CaLaTi2O6 in Fm-3m | GGA-PBE | mean atomic volume 12.0 Å³ per atom
Mg3SSe2 in P3m1, No. 156 | GGA-PBE | mean atomic volume 25.6 Å³ per atom
Al2GaBN4 in Pm, No. 6 | GGA-PBE | mean atomic volume 9.7 Å³ per atom
RuAg in P4/mmm | GGA-PBEsol | mean atomic volume 14.9 Å³ per atom
Li2BiNbS6 in R-3 | GGA-PBEsol | mean atomic volume 20.5 Å³ per atom
Ga2FeTe4 in P-42m, No. 111, +1% biaxial strain in the (001) plane | GGA-PBEsol (remark: not the ground state) | mean atomic volume 29.4 Å³ per atom
Sn6Mn6Hf in P6/mmm, No. 191, spins alternating (10-11) planes | GGA-PBE | mean atomic volume 17.8 Å³ per atom
Hg2CdTe3 in P3m1, No. 156 | GGA-PBEsol | mean atomic volume 34.7 Å³ per atom
tricalcium tungstate in R-3, No. 148, -1% biaxial strain in the (0001) plane | r²SCAN | mean atomic volume 13.9 Å³ per atom [measured: unstrained Ca3WO6 (P21/c): volume = 12.91 Å³/atom (diffraction)]
NaK5S3 in P-62m, No. 189 | GGA-PBE | mean atomic volume 33.7 Å³ per atom
NdGeSi in Imma, No. 74, -1.5% biaxial strain in the (001) plane | PET-OMat-S (machine-learned potential) (remark: doubtful: it relaxed to a cell whose proportions differ from the given one's by over 8%) | mean atomic volume 21.8 Å³ per atom
HfSiC2 in R3m, No. 160, at 3 GPa | GGA-PBE | mean atomic volume 13.1 Å³ per atom
Zr3Si3N8 in R3, No. 146, -2.4% biaxial strain in the (0001) plane | PET-OMat-S (machine-learned potential) | mean atomic volume 11.6 Å³ per atom
Ga2Zr3 in P4/mbm, No. 127 | GGA-PBEsol | mean atomic volume 19.4 Å³ per atom [measured: volume = 19.94 Å³/atom (diffraction)]
TiGeO4 in Cmmm, No. 65 | RPBE | mean atomic volume 10.5 Å³ per atom
In4PAs3 in Pmm2, No. 25 | GFN1-xTB (tight binding) | mean atomic volume 27.7 Å³ per atom